Na5LuMo4O16 (I41/a): calculated and measured properties

Volume: calculated: r2SCAN 13.89 Å³/atom | lab: 14.04 Å³/atom (diffraction)